Computed values

Ga4P3Sb (space group I-42m) by r2SCAN -> formation energy -0.40 eV/atom
ReCrB2 (space group Amm2) by HSEsol -> DOS within ~0.2 eV of E_F 0.414 states/eV per atom, Fermi-surface average of v_F 5.782 10⁵ m/s
Cu2CdSnS2TeSe (space group P1) by HSE06 -> theoretical band gap 0.88 eV
Sr2PbO4 (space group Pbam) by PBEsol -> formation energy -2.14 eV/atom; vs lab value: formation enthalpy -1565 kJ/mol, or -2.317 eV/atom (powder, 298.15 K, isoperibol solution calorimetry in 6M HCl)
C15b MgCu4Sn by MACE-MPA-0 (machine-learned potential) -> mean atomic volume 14.9 Å^3/atom
LaLuScCu3 (space group I4/mmm) by N12 (remark: doubtful: it includes the strain energy of another functional's geometry) -> formation energy -0.14 eV/atom
Cu2HgPbSe2Te2 (space group Fmm2) by PET-OMAD-S (machine-learned potential) -> formation energy -0.10 eV/atom
Li3LuSc2Te6 (space group P-31m) by PBEsol -> electron effective mass 0.47 m₀
LiO8 (space group C2/m) by rVV10 -> formation energy -0.44 eV/atom
Li2RaGeSe4 (space group I-42m), +0.8% biaxial strain in the (001) plane by PET-MAD-S 1.6 (machine-learned potential) -> minimum optical phonon frequency ω_min at the Γ point (imaginary modes negative) 53.16 cm-1
Sr2Bi2O7 (space group Imma) by M08-SO -> theoretical smallest direct gap 4.293 eV
PdLiIn2 (space group Fm-3m) by HSE06 -> DOS within ~0.2 eV of E_F 0.209 states/eV per atom, Fermi-surface average of v_F 13.02 10⁵ m/s
Au2AgCuIn2 (space group C2) by PBEsol -> bulk modulus 108 GPa
Ca2FeCo3Si4 (space group C222) by LDA -> mean atomic volume 14.3 Å^3/atom
ordered Cd0.2Mg0.8O (space group I-4m2) by PBEsol -> formation energy -2.29 eV/atom
SrAg2PbS4 (space group I222), on the lattice of SrAg2GeS4 by PBEsol -> minimum optical phonon frequency ω_min at the Γ point (imaginary modes negative) 27.48 cm-1
CuAgHgSiSeTe3 (space group P1) by HSE06 -> theoretical smallest direct gap 0.813 eV, hole effective mass (harmonic mean over directions) 0.223 m₀
Y2BiO2 (space group I4/mmm), +4.5% uniaxial strain along [100] by r2SCAN (remark: doubtful: the k-mesh, or the interpolation on it, may be too coarse) -> elastic strain energy 9.369 meV/atom, uniaxial stress (+ tensile, − compressive) 3.564 GPa
ordered Sc0.5In0.25Ga0.25N (space group P3m1), +1.6% uniaxial strain along [0001] by rSCAN -> theoretical band gap 1.70 eV
In5AlSb6 (space group P-4m2) by PBEsol (remark: doubtful) -> phonon thermal conductivity along the c-axis at room temperature 6.984 W/mK
wurtzite aluminum nitride (space group P6_3mc), -1.6% biaxial strain in the (11-20) plane by r2SCAN -> mean atomic volume 10.2 Å^3/atom; vs lab value: unstrained AlN (P63mc): volume 10.43 Å³/atom (diffraction)
Sc6IrRu3Tl2 (space group I4mm) by PBEsol -> theoretical band gap 0.00 eV
SrAl2C2 (space group P-3m1), +0.8% biaxial strain in the (0001) plane by HSE06 -> theoretical band gap 1.15 eV
Sc2Ag4Cu2B (space group I4/mmm) by PBEsol -> formation energy 0.06 eV/atom
HfSnZrSe5Te (space group Cm) by SOGGA (remark: doubtful: it includes the strain energy of another functional's geometry) -> formation energy -0.88 eV/atom
ordered BaTe0.75Se0.25 (space group Pm-3m) by PBEsol -> ε(0) 15.6
In6ZnGeN8 (space group P-42m) by r²SCAN+D3(BJ) -> mean atomic volume 14.4 Å^3/atom
lanthanum disilicide (space group P6/mmm) by RPA@r²SCAN -> formation energy -0.56 eV/atom; vs lab value: LaSi2 (I41/amd): formation enthalpy -44.4 kcal/mol (298 K)
ordered Mg0.75Cd0.25O (space group C2/m) by HSE06 -> theoretical band gap 4.00 eV
Ti3Mo (space group Imma) by PBEsol -> mean atomic volume 15.8 Å^3/atom
BaCu2P4 (space group I4/mmm) by PET-OMat-S (machine-learned potential) -> minimum optical phonon frequency ω_min at the Γ point (imaginary modes negative) 63.41 cm-1
BaCdO2 (space group Pnma) by HSE06 -> theoretical smallest direct gap 2.383 eV